Crystal, Space group, System, Theory, Remark, Result, measured
Si, -, -, PET-MAD-S 1.6 (machine-learned potential), -, highest zone-center phonon frequency of the computed cell 510.1 cm⁻¹, -
In2SbBi, -, "(11-20) thin film, thickness ≈ 7 Å, indexed as {110} in the underlying cubic cell, P substituted for the outermost Bi", HSE, -, conduction band minimum below the vacuum level 4.25 eV, -
Hf2AgCd, P4mm, "neutral native Cd interstitial, (001)-oriented, in-plane biaxial strain of -1.5%, supercell size 32 atoms", GGA-PBE, -, maximum host-atom displacement 1.222 Å, -
ZrSiSe, P4/nmm, -, LDA, doubtful: it includes the strain energy of another functional's geometry, ΔEf -1.20 eV atom⁻¹, -
RuNiCu, I4mm, -, GGA-PBE, -, a-axis length 2.587 Å; c-axis lattice parameter 11.07 Å; crystal density 10.01 g/cc; mean distance to the closest neighbouring atom 2.546 Å; smallest interatomic separation 2.535 Å, -
BiVO4, P4/nbm, -, GGA-PBEsol, -, V/N 12.5 Å^3/atom, BiVO4 (Pbcn): volume 13.51 Å³/atom (diffraction)
In3Ga3Sb2As4 (010), Cm, t_film = 6.4 Å, GGA-PBEsol, doubtful, work function Φ 4.58 eV, -
cassiterite (SnO2), -, "O-site P, 1 of 16 replaced", PBE+D3, -, total spin magnetic moment of the cell 0.969 Bohr magnetons; highest spin moment of any atom 0.751 Bohr magnetons, -
orthorhombic GeS, Pnma, "sheet, 3 layers", LDA, -, IP 5.10 eV, "GeS (orthorhombic (GeS-type, Pnma)): ionisation energy 5.7 eV (photoemission)"
TaZrN, P4/nmm, "(100) surface, 4.6 Å film", GGA-PBE, -, D(E) averaged from about 0.2 eV below to about 0.2 eV above EF 0.870 states/eV per atom, -
GeSiO4, P21/c, -, revPBE+D3, -, calculated VBM–CBM gap 2.48 eV, -
BaCaZrTiO6, F-43m, -, r²SCAN, -, ΔEf -3.48 eV atom⁻¹, -
fcc Co (111), -, t_film = 10.0 Å, GGA-PBEsol, -, D(E) averaged from about 0.2 eV below to about 0.2 eV above EF 1.081 states/eV per atom; electron spin polarization in an energy window around EF -72.26 %; highest spin moment of any atom 1.824 Bohr magnetons, -
RuNiAl2 (110), P4/mmm, t_film = 6.3 Å, GGA-PBEsol, -, work function Φ 4.86 eV, -
NaLiPd6, C2/m, "Pd-site Pt (next to 3 Li, 1 Na and 8 Pd), 8.33% Pt doping, +2% biaxial strain in the (001) plane ({101} in the parent tetragonal cell)", GGA-PBEsol, -, D(E) averaged from about 0.4 eV below to about 0.4 eV above EF 0.981 states/eV per atom, -
TiTaNb2C2, P3m1, "Ta-site Hf, 1 of 4 replaced", PET-MAD-S 1.6 (machine-learned potential), -, ΔE_sub -0.06 eV, -